β-lead difluoride
functional: DFT (PBE)
atomic volume: 17.9 Å³ per atom
measured: volume 17.46 Å³/atom (diffraction)

Zn₂SSe in Cm
functional: DFT (PBEsol)
atomic volume: 20.8 Å³ per atom

Rh₂CaP₂ in I4/mmm
functional: DFT (PBE)
atomic volume: 15.9 Å³ per atom

Cd5S2Se2Te in I-4m2
functional: DFT (PBE)
atomic volume: 29.4 Å³ per atom

Al₃YC₃ in P6₃/mmc
functional: PET-OMAD-S (machine-learned potential)
atomic volume: 12.4 Å³ per atom

AgCoSi₂ in Pmn2₁, at 6 GPa
functional: MACE-MPA-0 (machine-learned potential)
remark: doubtful: it relaxed to a cell whose proportions differ from the given one's by over 8%
atomic volume: 13.6 Å³ per atom

ZnCd₃S₄ in Cmmm
functional: PET-MAD-S 1.6 (machine-learned potential)
atomic volume: 19.5 Å³ per atom

B1 silver monochloride
functional: DFT (PBE)
atomic volume: 22.0 Å³ per atom
measured: volume 21.33 Å³/atom (diffraction)

Ge₃HfF₁₀ in Pmmm
functional: DFT (PBE)
atomic volume: 12.5 Å³ per atom

Nb₃HfO₈ in Pmmm
functional: SevenNet-l3i5 (machine-learned potential)
atomic volume: 12.4 Å³ per atom

TiAl in P-6m2, -3% biaxial strain in the (0001) plane
functional: EAM (force field)
atomic volume: 16.8 Å³ per atom

zinc-blende indium monophosphide, -1% uniaxial strain along [110]
functional: PET-OMat-S (machine-learned potential)
atomic volume: 26.3 Å³ per atom
measured: unstrained InP (F-43m): volume 25.27 Å³/atom (diffraction)

AuGa2 in Fm-3m
functional: DFT (PBEsol)
atomic volume: 19.2 Å³ per atom
measured: volume 18.57 Å³/atom (diffraction)

In₃PSb₂ in P3m1
functional: DFT (PBE)
atomic volume: 33.5 Å³ per atom

FeSr₂O₃F in P4/nmm
functional: DFT (PBE)
atomic volume: 14.3 Å³ per atom
measured: volume 14.05 Å³/atom (293 K, diffraction)

FeRu in Pm3̄m
functional: DFT (PBEsol)
atomic volume: 12.3 Å³ per atom

HfMnSi in P6₃/mmc
functional: WC
remark: doubtful
atomic volume: 14.6 Å³ per atom

Ni₃CoSi₈ in Pmmm
functional: DFT (PBE)
atomic volume: 13.2 Å³ per atom

B2 CoTi in Pm-3m
functional: SevenNet-0 (machine-learned potential)
atomic volume: 13.2 Å³ per atom

Ni₂CoSi₆ in P3̄m1
functional: DFT (PBE)
atomic volume: 13.1 Å³ per atom

GaScCu₂O₄ in P3̄m1
functional: DFT (PBEsol)
atomic volume: 11.8 Å³ per atom

MoTiSe₂S₂ in P6̄m2
functional: PBE+D3(BJ)
atomic volume: 19.0 Å³ per atom

ScFeLa₂O₆ in P4/mmm
functional: CHGNet 0.3.0 (machine-learned potential)
atomic volume: 13.0 Å³ per atom

GeSi2N4 in Pm, -1% uniaxial strain along [001]
functional: GFN1-xTB (tight binding)
atomic volume: 11.8 Å³ per atom